[AM05] lanthanum orthoferrite (No. 221), cell parameters taken from LaAlO3: density of states within about 0.2 eV of the Fermi level = 0.483 states/eV per atom, spin polarisation near the Fermi level = -65.44 %, largest spin moment on one atom = 2.284 μB [experimental value: unstrained LaFeO3 (orthorhombic perovskite, Pnma): ordered moment 3.9 μB (for Fe)]
[PBEsol] ZrPt2NiSi4 (No. 6), -2.4% [001] uniaxial strain: lattice constant a = 5.675 Å, lattice constant b = 3.626 Å, lattice constant c = 5.896 Å, density = 8.929 g/cm³, mean distance to the nearest neighbour = 2.416 Å, shortest distance from Zr to its first shell of neighbours = 2.582 Å
[r²SCAN] cubic aluminum antimonide: bulk modulus = 56 GPa [experimental value: bulk modulus 58.2 GPa (zincblende)]
[PBE] Sc2AlN3 (No. 12): hole mass (harmonic mean over directions) = 0.419 m_e
[EAM (force field)] Fe2Pt3Ni3 (No. 25): bulk modulus = 189 GPa
[LDA] SrBiFeMnO6 (R3): largest spin moment on one atom = 3.764 μB
[SevenNet-l3i5 (machine-learned potential)] TaSbV2O10 (No. 75) (remark: doubtful; without LO-TO splitting): highest zone-center phonon = 951 cm-1
[MACE-MPA-0 (machine-learned potential)] TiTaNbAl9 (No. 42): formation energy = -0.40 eV/atom
[LDA] ordered CdS0.75Se0.25 (No. 6): theoretical smallest direct gap = 0.674 eV
[r²SCAN] NaLaZr2O6 (Pmma), Pmma order with 67% unlike pairs: hole mass (harmonic mean over directions) = 1.845 m_e, energy relative to the Imm2 order = -10.15 meV/atom
[PBEsol] SrMg2Bi2 (No. 164), +1.2% [11-20] uniaxial strain: lattice constant a = 4.795 Å, lattice constant c = 7.866 Å, density = 5.832 g/cm³, mean distance to the nearest neighbour = 3.025 Å, shortest distance from Bi to its first shell of neighbours = 2.932 Å, longest distance from Bi to its first shell of neighbours = 2.962 Å
[HSE06@PBE] Ge2SnMgO4 (No. 99), at 1.5 gigapascals: theoretical band gap = 2.12 eV